First-principles data

Task: estimate the DFT-LDA result for ordered In0.5Ga0.5As (R-3m, rhombohedral).
Answer: atomic volume 20.2 A^3/atom

Measurements on Re3B (Cmcm) at ambient pressure find a volume of 12.21 Å³/atom (diffraction).
Task: estimate the DFT (r2SCAN) result for Re3B (Cmcm, orthorhombic) (at p = 20 GPa).
Answer: atomic volume 11.8 A^3/atom

Q: What does DFT-LDA give for La2Fe3AuSi4 (P-4m2, tetragonal) (remark: not the ground state)?
A: The atomic volume is 16.1 A^3/atom.

Q: What does PBE+U give for Sr5Cr2V3O14 (P1)?
A: The atomic volume is 13.9 A^3/atom.

Task: estimate the DFT (PBE) result for Ru2RhNiAl4 (R-3m).
Answer: atomic volume 13.2 A^3/atom

Measurements on unstrained CuCr2O4 (I41/amd) find a volume of 10.13 Å³/atom (295 K, diffraction).
Task: estimate the DFT (PBE) result for cubic CuCr2O4 (-0.75% (111) biaxial strain).
Answer: atomic volume 10.4 A^3/atom

Q: What does PET-MAD-S 1.6 (machine-learned potential) give for GeSi2N4 (I-42d, tetragonal)?
A: The atomic volume is 10.1 A^3/atom.

Q: What does PET-MAD-S 1.6 (machine-learned potential) give for Al7P2As5 (R3m, rhombohedral)?
A: The atomic volume is 22.2 A^3/atom.

Q: What does PBE+D3(BJ) give for ordered Cd0.5Zn0.5Te (P-4m2, tetragonal)?
A: The atomic volume is 31.3 A^3/atom.

Task: estimate the DFT-LDA result for Mo2PtAg (Pmm2, orthorhombic) (uniaxial strain ∥ [010]: -2.4%).
Answer: atomic volume 14.8 A^3/atom

Experimentally, MgSO4 (Pnma) has a volume of 11.35 Å³/atom (293 K, diffraction).
Task: estimate the DFT (PBEsol) result for MgSO4 (Pnma).
Answer: atomic volume 11.4 A^3/atom

Q: What does PBE+D3 give for GaAl2As3 (P3m1, trigonal)?
A: The atomic volume is 23.2 A^3/atom.

Q: What does MACE-MPA-0 (machine-learned potential) give for VWO5 (Pmn21, orthorhombic) (+1.2% (001) biaxial strain)?
A: The atomic volume is 13.7 A^3/atom.

Measurements on Te (P3121) find a volume of 33.99 Å³/atom (diffraction).
Task: estimate the r²SCAN+rVV10 result for trigonal Te (P3121).
Answer: atomic volume 34.3 A^3/atom

Q: What does SCAN give for antiperovskite Cr3GaN?
A: The atomic volume is 10.9 A^3/atom.

Task: estimate the r²SCAN+D3(BJ) result for TaWS2Te2 (Cm) (+1% uniaxial strain along [010]).
Answer: atomic volume 22.1 A^3/atom